Calculated properties

According to PBE, Nb₂RuIrO₈ (space group #65) ([010] axis strained by +3%, remaining dimensions unchanged) has a DOS near EF (about ±0.4 eV) of 0.481 states/eV per atom, a degree of spin polarisation around EF of -27.73 %, a highest spin moment of any atom of 0.735 μB, a strain energy per atom of 12.44 meV per atom and a uniaxial stress (+ tensile, − compressive) of 11.45 GPa.
At the rVV10 level, WTi₃Se₄Te₄ (space group #156) (fixed WMo₃Se₄Te₄ cell) shows a DOS near EF (about ±0.4 eV) of 0.651 states/eV per atom.
At the r2SCAN+SOC level, NbWMo₂S₈ (space group #44) (biaxially strained by -0.5% in the (010) plane) shows a DOS near EF (about ±0.4 eV) of 0.210 states/eV per atom.
At the LDA level, TiV₂NbO₈ (space group #47) ([100] axis strained by +1.6%, remaining dimensions unchanged) shows a DOS near EF (about ±0.4 eV) of 0.531 states/eV per atom, a degree of spin polarisation around EF of 74.49 % and a highest spin moment of any atom of 1.274 μB.
According to rev-vdW-DF2, Nb₃ReS₈ (space group #187) (external pressure of 1.5 GPa) has a DOS near EF (about ±0.4 eV) of 0.663 states/eV per atom.
According to LDA (VWN), TiMo2C3 (space group P-6m2) (+4.5% biaxial strain in the (0001) plane) has a DOS near EF (about ±0.4 eV) of 0.472 states/eV per atom.
According to PBE, Sc₂Mo₄Al₃C₃ (space group #63) (biaxially strained by -0.8% in the (001) plane) has a DOS near EF (about ±0.4 eV) of 0.570 states/eV per atom, a strain energy per atom of 1.858 meV per atom and a half-trace of the in-plane stress tensor (compression negative) of -2.388 GPa.
At the PBE+D3(BJ) level, Pt₄SSe₄Te₃ (space group #8) shows a DOS near EF (about ±0.4 eV) of 0.318 states/eV per atom.
At the LDA level, Si₂CGe (space group #8) ([100] axis strained uniaxially by +1.2%) shows a DOS near EF (about ±0.4 eV) of 0.145 states/eV per atom, a strain energy per atom of 1.491 meV per atom and a uniaxial stress (+ tensile, − compressive) of 2.602 GPa.
At the PBEsol level, MnFe2CoNi12 (space group R-3m) shows a DOS near EF (about ±0.4 eV) of 1.022 states/eV per atom, a degree of spin polarisation around EF of -50.27 % and a highest spin moment of any atom of 3.051 μB.
According to PBE+D3(BJ), AuInI₄ (space group #166) has a DOS near EF (about ±0.4 eV) of 0.801 states/eV per atom.
At the r2SCAN level, Sn₃As₄ (space group #176) shows a DOS near EF (about ±0.4 eV) of 0.235 states/eV per atom.
According to MS2, HfWTi₂O₈ (space group #35) has a DOS near EF (about ±0.4 eV) of 0.285 states/eV per atom, a degree of spin polarisation around EF of 55.54 % and a highest spin moment of any atom of 0.807 μB.
According to PBEsol, Ba2Mn2Sb2O (space group P63/mmc) has a DOS near EF (about ±0.4 eV) of 0.483 states/eV per atom, a degree of spin polarisation around EF of -43.99 % and a highest spin moment of any atom of 4.053 μB.
According to r2SCAN, Ta₃SbS₁₀ (space group #99) has a DOS near EF (about ±0.4 eV) of 0.255 states/eV per atom.
According to LDA, Nb₃TiC₃Si (space group #156) has a DOS near EF (about ±0.4 eV) of 0.393 states/eV per atom.
According to GFN1-xTB (tight binding), NbSSe (space group #187) ([0001] axis strained uniaxially by -1.5%) has a DOS near EF (about ±0.4 eV) of 1.030 states/eV per atom, a strain energy per atom of 2.082 meV per atom and a uniaxial stress (+ tensile, − compressive) of -2.566 GPa.
At the PBEsol level, C14 TiCr₂ (space group #194) shows a DOS near EF (about ±0.4 eV) of 0.757 states/eV per atom.
According to PBE, ZrPdNi₂Si₄ (space group #6) (biaxially strained by +4.5% in the (001) plane) has a DOS near EF (about ±0.4 eV) of 0.439 states/eV per atom.
At the PBE level, HfMn₆Sn₆ (space group #191) (biaxially strained by -0.75% in the (0001) plane) shows a DOS near EF (about ±0.4 eV) of 0.540 states/eV per atom, a degree of spin polarisation around EF of -4.25 %, a highest spin moment of any atom of 2.335 μB, a strain energy per atom of 1.840 meV per atom and a half-trace of the in-plane stress tensor (compression negative) of -2.175 GPa. In the lab, unstrained HfMn6Sn6 (P6/mmm) shows an ordered moment of 2.18 μB (powder, for Mn, 2 K, neutron diffraction).
At the PBE level, CoPd₃Cu₂Sn₆ (space group #164) (remark: doubtful: the average over energy may be far from the value at the Fermi level itself, and can even change the other way) shows a DOS near EF (about ±0.4 eV) of 0.504 states/eV per atom.
At the LDA level, SbB₅N₆ (space group #187) shows a DOS near EF (about ±0.4 eV) of 0.131 states/eV per atom.
According to PBEsol, ordered Nb₀.₂₅Ta₀.₇₅O₂ (space group #8) has a DOS near EF (about ±0.4 eV) of 0.280 states/eV per atom.
At the PBEsol level, CsW₃Cl₉ (space group #147) ((0001) biaxial strain, ε∥ = +1.6%, ε⊥ = 0) (remark: doubtful: the average over energy may be far from the value at the Fermi level itself, and can even change the other way) shows a DOS near EF (about ±0.4 eV) of 0.414 states/eV per atom.
According to vdW-DF-cx, Hf6NbC4N3 (space group R3m) (-1% biaxial strain in the (11-20) plane) has a DOS near EF (about ±0.4 eV) of 0.210 states/eV per atom.
At the PBE+D3(BJ) level, W₂Re₂S₄TeSe₃ (space group #6) shows a DOS near EF (about ±0.4 eV) of 0.392 states/eV per atom.
At the vdW-DF level, Pt₅Ni₃Ge₂Si₆ (space group #6) ([100] axis strained by +2.25%, remaining dimensions unchanged) shows a DOS near EF (about ±0.4 eV) of 0.311 states/eV per atom.
According to PBE, LiTiWO₅ (space group #38) ([001] axis strained uniaxially by -0.75%) (remark: doubtful) has a DOS near EF (about ±0.4 eV) of 0.300 states/eV per atom.
According to PBE+D3(BJ), Sr3Fe2O5Cl2 (space group I4/mmm) has a DOS near EF (about ±0.4 eV) of 0.338 states/eV per atom, a degree of spin polarisation around EF of -25.80 % and a highest spin moment of any atom of 3.255 μB. When it is measured, the ordered moment is 4.4 μB (for Fe, at a low temperature, by neutron diffraction, on a powder).
At the PBE level, PbSi₅Ge₆ (space group #156) ([0001] axis strained by +2%, remaining dimensions unchanged) shows a DOS near EF (about ±0.4 eV) of 0.139 states/eV per atom, a strain energy per atom of 3.196 meV per atom and a uniaxial stress (+ tensile, − compressive) of 2.264 GPa.
According to rev-vdW-DF2, Au₇Pd₃Sn₂Bi₃ (space group #156) (fixed Au₇In₃Sn₂Bi₃ cell) has a DOS near EF (about ±0.4 eV) of 0.415 states/eV per atom.
According to PBEsol, Ta₂NbN₃ (space group #44) has a DOS near EF (about ±0.4 eV) of 0.118 states/eV per atom.